First-principles data

r2SCAN+U gives KMo2F6 [I-4m2, no. 119] a volume per atom of 18.2 Å³/atom.
hybrid DFT (HSE06) predicts that SrTa4O11 [P6322, no. 182] has a volume per atom of 13.1 Å³/atom. In the lab, it shows a volume of 13.05 Å³/atom (295 K, diffraction).
DFT (r2SCAN) predicts that Cu6CoO8 [Fm-3m] has a volume per atom of 12.1 Å³/atom.
DFT (r2SCAN) predicts that KNaSi2O5 [P21, no. 4] has a volume per atom of 14.9 Å³/atom. In the lab, KNaSi2O5 (P21/c) shows a volume of 14.52 Å³/atom (diffraction).
DFT-PBE gives ZrV2B6 [P6/mmm] a volume per atom of 8.6 Å³/atom.
DFT (r2SCAN) gives LuY2As3 [P-3m1, no. 164] a volume per atom of 24.1 Å³/atom.
DFT-PBE gives V2Ni4Pt3Sn [C2/m] a volume per atom of 13.7 Å³/atom.
DFT (r2SCAN) predicts that GeIrO4 [I41md, no. 109] has a volume per atom of 10.0 Å³/atom.
DFT (r2SCAN) gives Ba(O2)3 [C2/c] a volume per atom of 16.3 Å³/atom.
r2SCAN+U gives Rb3Li2Mn3O8 [P2, no. 3] a volume per atom of 17.5 Å³/atom.
DFT (r2SCAN) gives Sr3MnN3 [P63/m, no. 176] a volume per atom of 19.0 Å³/atom.
DFT (r2SCAN) gives Rb2HfS3 [C2/m, no. 12] a volume per atom of 27.3 Å³/atom.
HSEsol gives tetragonal double perovskite strontium zinc tungstate a volume per atom of 12.2 Å³/atom. When Sr2ZnWO6 (Fm-3m) is measured, the volume is 12.59 Å³/atom (diffraction).
DFT (r2SCAN) gives V3Mn3BeSi2 [P-62m] a volume per atom of 12.6 Å³/atom.
DFT-PBE predicts that CrRh [P4/mmm] has a volume per atom of 13.3 Å³/atom.
r2SCAN+D3 gives zirconium triiodide (ZrI3) [P63/mcm, no. 193] a volume per atom of 38.3 Å³/atom. In experiments on it, the volume is 37.78 Å³/atom (diffraction).
DFT (r2SCAN) gives BeSiF6 [R-3, no. 148] a volume per atom of 9.2 Å³/atom.
DFT (r2SCAN) gives MgCoO3 [R-3, no. 148] a volume per atom of 9.3 Å³/atom.
DFT-PBE predicts that Nb6RhSn [Pm-3, no. 200] has a volume per atom of 18.0 Å³/atom.
DFT (r2SCAN) predicts that LiMg2Be2B [R-3m, no. 166] has a volume per atom of 14.8 Å³/atom.
r2SCAN+U predicts that Na2NiCrF7 [Imma, no. 74] has a volume per atom of 12.3 Å³/atom. Measurements on Na2NiCrF7 (Imma) find a volume of 12.37 Å³/atom (diffraction).
r2SCAN+rVV10 predicts that AuI2Cl [Cm, no. 8] has a volume per atom of 32.5 Å³/atom.
r2SCAN+rVV10 gives CsSc(SH)4 [C2/m, no. 12] a volume per atom of 19.5 Å³/atom.
DFT (r2SCAN) gives Hf6CoBe2 [Immm, no. 71] a volume per atom of 18.1 Å³/atom.
r2SCAN+U gives MgFeF6 [P21/c, no. 14] a volume per atom of 12.3 Å³/atom.
DFT (r2SCAN) gives NaScP2Se6 [P-31c, no. 163] a volume per atom of 26.6 Å³/atom.
DFT (r2SCAN) predicts that Li2CaMgN2 [P21/m] has a volume per atom of 12.2 Å³/atom.
DFT (r2SCAN) gives CuMgO2 [Cmme, no. 67] a volume per atom of 9.4 Å³/atom.
DFT (r2SCAN) predicts that Li2CeSe2S [Cmmm, no. 65] has a volume per atom of 23.9 Å³/atom.
DFT (r2SCAN) gives LiCaYF6 [I41/a, no. 88] a volume per atom of 12.7 Å³/atom.
DFT (r2SCAN) gives MnPO4 [C2/c] a volume per atom of 11.0 Å³/atom.
DFT (r2SCAN) predicts that CePtCu4 [F-43m, no. 216] has a volume per atom of 14.6 Å³/atom.